{"formula": "Sn2GeSiO8", "sg": "C2/m", "xc": "SevenNet-0+D3(BJ) (machine-learned potential)", "bulk modulus [GPa]": 229}
{"formula": "Co2NiZnN", "sg": "P4/mmm", "xc": "DFT-LDA", "net magnetic moment [μB/atom]": 0.25}
{"formula": "Cs5HBr4", "sg": "I4/m", "xc": "GGA-PBEsol", "volume [Å³/atom]": 44.0}
{"formula": "AgZn3InS5", "sg": "P1", "xc": "r²SCAN", "volume [Å³/atom]": 21.4}
{"formula": "Pd5Pt", "sg": "P4/mmm", "xc": "HSE", "density of states within about 0.2 eV of the Fermi level [states/eV per atom]": 1.177, "shear modulus (Hill average) [GPa]": 42.94, "Young's modulus (Hill average) [GPa]": 119.8, "elastic constant C11 [GPa]": 244.5, "elastic constant C12 [GPa]": 146.2, "elastic constant C13 [GPa]": 177.1}
{"formula": "CsYLuF7", "sg": "Amm2", "xc": "TPSS", "theoretical band gap [eV]": 7.03}
{"formula": "LiAg2SbS4", "sg": "I-4", "xc": "PET-OMat-S (machine-learned potential)", "shear modulus (Hill average) [GPa]": 12.88, "Young's modulus (Hill average) [GPa]": 34.77, "elastic constant C11 [GPa]": 50.17, "elastic constant C12 [GPa]": 35.83, "elastic constant C13 [GPa]": 32.51, "elastic constant C33 [GPa]": 46.20}
{"formula": "high-pressure δ-vanadium pentoxide", "case": "+3% biaxial strain in the (010) plane", "xc": "GGA-PBEsol", "remark": "without LO-TO splitting", "highest zone-center phonon frequency [cm-1]": 935, "measured": "unstrained V2O5 (layered V2O5 (PDF 41-1426), Pmmn): highest zone-centre phonon 996 cm⁻¹ (powder, operando Raman spectroscopy)"}
{"formula": "InGaAl2P4", "sg": "P-42m", "case": "+2.4% uniaxial strain along [001]", "xc": "r²SCAN", "volume [Å³/atom]": 21.8}
{"formula": "CaZnSi3", "sg": "I4mm", "xc": "r²SCAN+SOC", "formation energy [eV/atom]": -0.13}
{"formula": "MgGeN2 (magnesium germanium nitride)", "sg": "I-42d", "xc": "vdW-DF", "hole mass (harmonic mean over directions) [m_e]": 0.507}
{"formula": "Zr3Nb3Ir2", "sg": "R32", "xc": "WC", "remark": "doubtful: it includes the strain energy of another functional's geometry", "formation energy [eV/atom]": -0.43}
{"formula": "TiCuAl2", "sg": "P4/mmm", "xc": "GGA-PBEsol", "lowest optical phonon at the zone centre (negative if imaginary) [cm⁻¹]": 161.7, "resistivity from phonons at 300 K (in the basal plane) [μΩ cm]": 13.23, "resistivity from phonons at 300 K (along c) [μΩ cm]": 8.566, "electron-phonon coupling constant λ": 0.190, "electrons' mean free path at 300 K [nm]": 12.75}
{"formula": "LaTlSSe", "sg": "R3m", "xc": "evGW@r²SCAN", "theoretical band gap [eV]": 3.07}
{"formula": "MgHf2O5", "sg": "Cmcm", "xc": "rSCAN", "remark": "doubtful: it includes the strain energy of another functional's geometry", "formation energy [eV/atom]": -3.68}
{"formula": "Au2Ga", "sg": "P63/mmc", "xc": "DFT-LDA", "lowest optical phonon at the zone centre (negative if imaginary) [cm⁻¹]": 62.24}
{"formula": "MnBeGeSiAs4", "sg": "I-4", "xc": "rSCAN", "remark": "doubtful: it includes the strain energy of another functional's geometry", "formation energy [eV/atom]": -0.21}
{"formula": "CrRh", "sg": "P4/mmm", "xc": "PBEsol+DMFT", "largest lasting moment of a d shell in the paramagnet [μB]": 0.770, "largest instantaneous moment of a d shell [μB]": 2.263, "mass enhancement of the quasiparticles": 1.684}
{"formula": "Rb2Sn2PSb", "sg": "P3m1", "xc": "MACE-MPA-0 (machine-learned potential)", "formation energy [eV/atom]": -0.32}
{"formula": "ordered Ti0.75Hf0.25Zn", "sg": "P4/mmm", "xc": "GGA-PBEsol", "bulk modulus [GPa]": 127}
{"formula": "VTiRh6", "sg": "P4/mmm", "xc": "r²SCAN", "formation energy [eV/atom]": -0.55}
{"formula": "Rh5Sn3", "sg": "Cmmm", "xc": "PET-OMat-S (machine-learned potential)", "shear modulus (Hill average) [GPa]": 61.25, "Young's modulus (Hill average) [GPa]": 163.4, "Poisson's ratio (Hill average)": 0.334, "longitudinal speed of sound in a polycrystal [km/s]": 4.730, "transverse speed of sound in a polycrystal [km/s]": 2.360, "elastic Debye temperature [K]": 310.1}
{"formula": "PtAu2Al", "sg": "I-4m2", "xc": "EAM (force field)", "remark": "doubtful: the cell is unstable against strain in DFT", "shear modulus (Hill average) [GPa]": 33.97, "Young's modulus (Hill average) [GPa]": 95.48, "elastic constant C11 [GPa]": 207.2, "elastic constant C12 [GPa]": 159.6, "elastic constant C13 [GPa]": 152.9, "elastic constant C33 [GPa]": 180.9}
{"formula": "Mo8FeW", "sg": "P-1", "xc": "HSE", "remark": "not the ground state", "volume [Å³/atom]": 15.2}
{"formula": "Na4BrF3", "sg": "Pm-3m", "xc": "r²SCAN", "remark": "doubtful: the cell and its end members may not have kept one structure", "energy of mixing from NaF and NaBr in the Fm-3m structure [meV/atom]": 229.1}
{"formula": "ordered CdSe0.8Te0.2", "sg": "I4/m", "xc": "GGA-PBEsol", "volume [Å³/atom]": 23.2}
{"formula": "K2CdGeCl6", "sg": "R3", "xc": "HSE", "formation energy [eV/atom]": -1.45}
{"formula": "ordered Ti0.5Zr0.5Zn", "sg": "Fm-3m", "xc": "SOGGA", "density of states within about 0.2 eV of the Fermi level [states/eV per atom]": 0.337, "shear modulus (Hill average) [GPa]": 53.37, "Young's modulus (Hill average) [GPa]": 140.1, "elastic constant C11 [GPa]": 154.8, "elastic constant C12 [GPa]": 109.9, "elastic constant C44 [GPa]": 94.14}
{"formula": "Zn4SSe2Te", "sg": "Pmm2", "xc": "GGA-PBEsol", "formation energy [eV/atom]": -0.61}
{"formula": "TaNiGe", "sg": "Pnma", "xc": "DFT-LDA", "formation energy [eV/atom]": -0.51}
{"formula": "Sc3In3Ga2N8", "sg": "P2/m", "case": "+1.2% biaxial strain in the (010) plane", "xc": "GGA-PBEsol", "lowest optical phonon at the zone centre (negative if imaginary) [cm⁻¹]": -31.81, "mean electronic relative permittivity": 9.774, "long-wavelength refractive index (mean over directions)": 3.126}
{"formula": "BaSr5Si2O10", "sg": "Fmm2", "case": "-3.6% biaxial strain in the (001) plane, other dimensions held", "xc": "GGA-PBEsol", "theoretical band gap [eV]": 3.67}